According to r2SCAN+rVV10, Co4 Ga3 V1 (Cmmm) (Cmmm site ordering, fraction of unlike pairs = 42%) has a net magnetic moment μ of 0.32 μ_B/atom. According to r2SCAN, Br1 I5 Rb2 V1 (I4mm) has a net magnetic moment μ of 0.11 μ_B/atom. At the WC level, Mn1 Ni6 Zn1 (P-6m2) ([1-100] axis strained uniaxially by -3.6%) shows a net magnetic moment μ of 0.72 μ_B/atom. According to r2SCAN, Co5 Ni5 Pd2 (C2/m) has a net magnetic moment μ of 1.14 μ_B/atom. At the WC level, stannite-type copper manganese tin sulfide shows a net magnetic moment μ of 0.59 μ_B/atom. When it is measured, the saturation moment per atom is 0.5875 μB (in a saturating field, 1.4 K, vibrating-sample magnetometry). At the PBEsol level, Co1 Mn1 Mo1 Ti1 (P4mm) shows a net magnetic moment μ of 0.63 μ_B/atom. According to r2SCAN+SOC, As1 Np1 S1 (P4/nmm) (+1.5% biaxial strain parallel to (001)) has a net magnetic moment μ of 1.19 μ_B/atom. At the HSE06 level, molybdenum(IV) oxide (MoO2) (Pa-3) (under +2.4% shear between [001] and [110]) shows a net magnetic moment μ of 0.67 μ_B/atom. According to PBEsol, Fe1 Mn1 O3 (P2_1/m) (at 12 GPa) has a net magnetic moment μ of 1.40 μ_B/atom. At the r2SCAN level, Cr1 In1 Ni2 (Pm-3m) (at the lattice parameters of CrNi2Al) shows a net magnetic moment μ of 0.69 μ_B/atom. According to HISS, Rb2TlTb3S6 (C2/m) (at 0.5 GPa) has a net magnetic moment μ of 1.50 μ_B/atom. According to r2SCAN, Fe2 Ga4 Sc1 (I4/mmm) (at 2 GPa) has a net magnetic moment μ of 0.64 μ_B/atom.